| Crystal | Method | Average volume per atom [Å3/atom] | expt. |
|---|---|---|---|
| MgCu2-type Ni2Sc | PBE | 13.8 | volume = 13.84 Å³/atom (diffraction) |